Simulation summary

[PBE] F3 Rb1 V1 (space group P6₃/mmc, hexagonal) (remark: doubtful): hole effective mass (harmonic mean over directions) = 2.804 mₑ
[revPBE] 3C-SiC (space group F-43m, cubic) (remark: doubtful: it includes the strain energy of another functional's geometry): relative total energy (P3m1 phase taken as zero) = -766.9 meV atom⁻¹
[PBEsol] ordered Mg₀.₅Zn₀.₅Se (space group P3m1, trigonal), +2.25% axial strain along [0001] at fixed cross-section: mean distance to the closest neighbouring atom = 2.494 Å, smallest first-neighbour distance of zinc = 2.468 Å, longest Zn–X distance (X = first-shell neighbor) = 2.496 Å
[rSCAN] LaPd2Sb2 (space group P4/nmm), +1% biaxial strain in the (100) plane: average DOS within approximately ±0.2 eV of the Fermi level = 0.370 states/eV per atom
[rev-vdW-DF2] beta-SnS (space group Cmcm): electron effective mass m* = 0.20 mₑ [experiment: SnS (orthorhombic, Pnma): electron mass = 0.45 m_e (density-of-states)]
[PBE] Co1 Mn1 Pd1 Pt1 (space group Pmmm, orthorhombic): average DOS within approximately ±0.4 eV of the Fermi level = 1.037 states/eV per atom, largest local magnetic moment (spin contribution) = 3.538 μ_B
[PBE] Co1 Cr6 N2 Ru1 (space group P4/mmm, tetragonal): cell volume per atom = 10.8 Å³ per atom
[WC] ScGa2AlO6 (space group Cm) (remark: doubtful: it includes the strain energy of another functional's geometry): formation energy per atom = -2.49 eV per atom
[PBE] cubic double perovskite Ba₂CaOsO₆: cell volume per atom = 15.0 Å³ per atom [experiment: volume = 14.60 Å³/atom (diffraction)]
[PBE+D3] Ga1 In2 N3 (space group Cmc2₁, orthorhombic): calculated bandgap energy = 0.20 eV
[PBEsol] cotunnite (PbCl₂), -1.6% uniaxial deformation along [100]: static relative permittivity = 29.4 [experiment: unstrained PbCl2 (Pnma): static permittivity = 32.2 (298 K)]
[B3LYP] ordered Cd₀.₅Zn₀.₅Se (space group P3m1, trigonal): calculated min. direct gap = 1.934 eV [experiment: Cd0.5Zn0.5Se (alloy, F-43m): band gap = 2.1 eV (experimental value quoted from Adachi's 2009 compilation)]
[PBE+D3(BJ)] Bi1 Sb1 Te3 (space group P2/m, monoclinic): cell length a = 7.509 Å, length of lattice vector b = 4.325 Å, c-axis length = 10.36 Å, calculated density = 7.258 g/cm^3, mean distance to the closest neighbouring atom = 3.053 Å, lattice angle β of the conventional cell = 104.0 degrees
[LDA] Pb2TiSnO6 (space group P4mm) (remark: doubtful: it relaxed to a cell whose proportions differ from the given one's by over 8%): cell volume per atom = 12.7 Å³ per atom
[PBE0@PBE] Sn3PbS2Se2, sheet, -0.75% biaxial strain in its plane (remark: doubtful): VBM depth below vacuum = 4.94 eV
[r²SCAN] CaF2 (space group Fm-3m), +2.25% shear strain between [001] and [110]: elastic strain energy = 0.749 meV atom⁻¹, shearing stress = 0.799 GPa
[PBE] CsRbHfCl6 (space group F-43m) (remark: doubtful): electron effective mass m* = 2.23 mₑ
[revPBE] HfTiCu2Ge2 (space group Cmcm): average DOS within approximately ±0.4 eV of the Fermi level = 0.369 states/eV per atom
[Stillinger-Weber (force field)] ordered Cd₀.₅Hg₀.₅S (space group P-4m2, tetragonal), applied [110]–[001] shear of +4.5%: elastic strain energy = 5.907 meV atom⁻¹, shearing stress = 1.681 GPa
[PBEsol] CaSrSn2O6 (space group P4/mmm): cell volume per atom = 13.2 Å³ per atom
[LDA] In1 Sb1 Se1 Te2, ultrathin sheet (remark: doubtful): VBM depth below vacuum = 5.13 eV
[PBE+D3(BJ)] Ga4TeSeS2 (space group P3m1): electron effective mass m* = 0.13 mₑ
[PET-OMat-S (machine-learned potential)] ordered Al₀.₅Ga₀.₅As (space group P-4m2, tetragonal), +0.8% equibiaxial strain in (001): elastic strain energy = 0.977 meV atom⁻¹, avg. in-plane stress (+ = tension) = 0.820 GPa
[HSE06] Ga1 Li1 Mo2 O8 (space group P-1, triclinic), under biaxial strain of -3.6% in the (010) plane, other dimensions fixed: calculated min. direct gap = 4.663 eV
[PBEsol] ordered CdSe₀.₅Te₀.₅ (space group R-3m, rhombohedral): cell length a = 4.093 Å, c-axis length = 20.43 Å, calculated density = 7.253 g/cm^3, mean distance to the closest neighbouring atom = 2.879 Å
[PBE] B8 N7 P1 (space group Cm, monoclinic), +1.6% uniaxial deformation along [100]: cell length a = 8.950 Å, length of lattice vector b = 2.643 Å, c-axis length = 9.217 Å, calculated density = 3.336 g/cm^3, mean distance to the closest neighbouring atom = 1.595 Å, smallest first-neighbour distance of boron = 1.558 Å
[PBE] O5 Ta2 (space group Pmmn, orthorhombic): formation energy per atom = -2.97 eV per atom [experiment: O5 Ta2 (phase not stated): formation enthalpy = -2047 kJ/mol (298 K)]
[PBE] ordered Ge₀.₇₅Si₁.₂₅C (space group Pm, monoclinic): average DOS within approximately ±0.4 eV of the Fermi level = 0.179 states/eV per atom
[r²SCAN] C8 Ta3 Ti4 V1 (space group C2/m, monoclinic), +2.4% axial strain along [001] at fixed cross-section: elastic strain energy = 9.970 meV atom⁻¹, uniaxial normal stress (compression negative) = 12.71 GPa
[PBE] Li1 Mg2 Pt1 (space group Fm-3m, cubic), +1% equibiaxial strain in (111): lowest optical-branch frequency at the BZ center (negative for an imaginary mode) = 143.9 cm^-1
[SevenNet-0 (machine-learned potential)] O4 Sn1 V1 (space group Cmmm, orthorhombic), at p = 3 GPa: cell volume per atom = 11.3 Å³ per atom
[r²SCAN] As3 Ga2 In4 Sb3 (space group C2, monoclinic), +2.4% uniaxial deformation along [001]: longest Ga–X distance (X = first-shell neighbor) = 2.676 Å, average lateral strain = -0.716 %